Calculated properties

## Ti3VS3Se5 (space group #156), with the lattice vectors of Mo3VS3Se5
r2SCAN+D3(BJ) results
near-Fermi-level density of states (DOS, window half-width ≈ 0.4 eV): 0.330 states/eV per atom
spin polarization near EF: -7.19 %
maximum site-projected spin moment: 1.021 μ_B

## B2 ScAs
RPA@r2SCAN results
formation energy: -0.94 eV per atom
observed: ScAs (Fm-3m): formation enthalpy = -268 kJ/mol (298 K, thermochemical tables)

## Cd3MgS2Te2 (space group #6)
hybrid DFT (HSE06) results
formation energy: -0.75 eV per atom

## Co3Pt4Cu5 (space group #156)
HISS results
theoretical band-gap energy: 0.00 eV

## SiGa (space group #119)
DFT-PBEsol results
volume: 16.8 Å³ per atom

## C8H20AsLiO4 (space group #15), at 3 gigapascals
r2SCAN+D3(BJ) results
remark: doubtful: the result may have an error that comes from the set-up or the analysis
maximum site-projected spin moment: 0.933 μ_B

## β-cristobalite SiO2 (space group I-42d), +1.2% biaxial strain in the (100) plane
DD-r2SCANH results
theoretical direct gap Eg,dir: 10.47 eV
observed: unstrained SiO2 (P42/mnm): optical gap = 8.75 eV (single crystal, 290 K, optical absorption threshold)

## Pd9NiAg2 (space group P4/mmm)
DFT-PBEsol results
remark: doubtful: the k-mesh, or the interpolation on it, may be too coarse
maximum site-projected spin moment: 0.815 μ_B

## Ni6SiGe (space group #166)
DFT (r2SCAN) results
unit-cell parameter a: 4.951 Å
c lattice constant: 24.24 Å
mass density: 8.766 g cm⁻³
mean NN distance: 2.448 Å
shortest Ni–neighbor distance in the first coordination shell: 2.440 Å
maximum distance from Ni to its first-shell neighbors: 2.515 Å

## IrBiSe (space group P213), +1.6% uniaxial strain along [111]
GLLB-SC results
theoretical band-gap energy: 0.66 eV

## Tl2RhF6 (space group Fm-3m), -3% uniaxial strain along [110]
DFT-PBEsol results
volume: 16.7 Å³ per atom

## Sc6TeO12 (space group #148), at 4 gigapascals
PBE0 results
theoretical direct gap Eg,dir: 6.398 eV
median optical transition energy: 10.93 eV

## Ga4Al2NSb5 (space group #6)
MACE-MPA-0 (machine-learned potential) results
lowest ω_opt(Γ) (< 0 if imaginary): -113.9 cm⁻¹

## MgSnCl6 (space group #149)
DFT (r2SCAN) results
volume: 23.2 Å³ per atom

## PdInSn (space group #160)
DFT (r2SCAN) results
unit-cell parameter a: 3.384 Å
c lattice constant: 19.69 Å
mass density: 8.672 g cm⁻³
mean NN distance: 2.767 Å

## RuGe4 (space group #152)
BEEF-vdW results
volume: 18.1 Å³ per atom

## SnGe7 (space group #115)
DFT-PBEsol results
bulk elastic modulus: 63 GPa

## Bi2Si3O9 (space group #176), biaxial ε∥ = +0.75%, (10-10) plane
hybrid DFT (HSE06) results
theoretical direct gap Eg,dir: 5.068 eV

## BaSrRhSn (space group #160)
DFT (r2SCAN) results
remark: doubtful
c lattice constant: 26.04 Å

## InAlWS6 (space group #163)
DFT-PBEsol results
formation energy: -0.56 eV per atom

## Ti3Cu2Ga3 (space group P-62m)
rev-vdW-DF2 results
near-Fermi-level density of states (DOS, window half-width ≈ 0.2 eV): 0.797 states/eV per atom

## MnCo2Zn (space group R-3m)
PBEsol+DMFT results
remark: not the ground state
theoretical band-gap energy: 0.00 eV

## C26H28N4O2 (space group #14), at 0.5 gigapascals
ωB97X results
theoretical direct gap Eg,dir: 6.892 eV

## MoFeIr2 (space group #123)
hybrid DFT (HSE06) results
near-Fermi-level density of states (DOS, window half-width ≈ 0.2 eV): 0.418 states/eV per atom
Fermi velocity averaged over the Fermi surface: 5.073 10⁵ m/s